| compound | symmetry | system | functional | result | experiment |
|---|---|---|---|---|---|
| α-Cs3Sb2Cl9 | P-3m1 | Hg substituting for Sb, 1 in 4 | DFT-r2SCAN | calculated largest gap near E_F 2.219 eV; calculated occupied-unoccupied gap 0.000 eV | undoped Cs3Sb2Cl9 (P-3m1): optical gap = 2.86 eV (295 K, UV-vis absorption) |
| cesium magnesium thallium fluoride CsMgTlF₄ | I4mm | - | BLYP | calculated largest gap near E_F 4.514 eV; calculated occupied-unoccupied gap 4.514 eV | - |
| CdAl2Te4 | P-42m | Zn substituting for Al, 1 in 8 | rev-vdW-DF2 | calculated largest gap near E_F 1.340 eV; calculated occupied-unoccupied gap 0.000 eV | - |
| lanthanum yttrium scandium oxide La₂YScO₆ | Pm | neutral La monovacancy (site 2 of 2), 30 atoms per supercell | DFT-PBEsol | calculated largest gap near E_F 3.329 eV; calculated occupied-unoccupied gap 0.353 eV | - |
| GaAl₃As₃Sb | Amm2 | - | DFT-HSE06 | calculated largest gap near E_F 0.884 eV; calculated occupied-unoccupied gap 0.884 eV | - |
| Al₄CO₄ | Cmc2₁ | - | DD-r2SCANH | calculated largest gap near E_F 6.614 eV; calculated occupied-unoccupied gap 6.614 eV | - |
| Cu₂ZnSiS₂Te₂ | C2 | substitutional Br impurity at the S site, 1-in-8 replacement | BEEF-vdW | calculated largest gap near E_F 0.341 eV; calculated occupied-unoccupied gap 0.000 eV | - |
| strontium tin oxide Sr₂SnO₄ | Cmce | substitutional Re impurity at the Sn site, 1-in-4 replacement | DFT-HSE06 | calculated largest gap near E_F 2.513 eV; calculated occupied-unoccupied gap 2.513 eV; total spin moment m_s of the cell 3 μB | undoped Sr2SnO4 (Cmce): optical gap = 4.6 eV (roughly, at an unstated temperature, by optical absorption) |